How well do first-principles methods describe Ho2Mo2C3 (C2/m)?

### Volume
| source | value | notes |
|---|---|---|
| r²SCAN | 14.59 Å³/atom | calculated |
| lab | 14.50 Å³/atom | diffraction |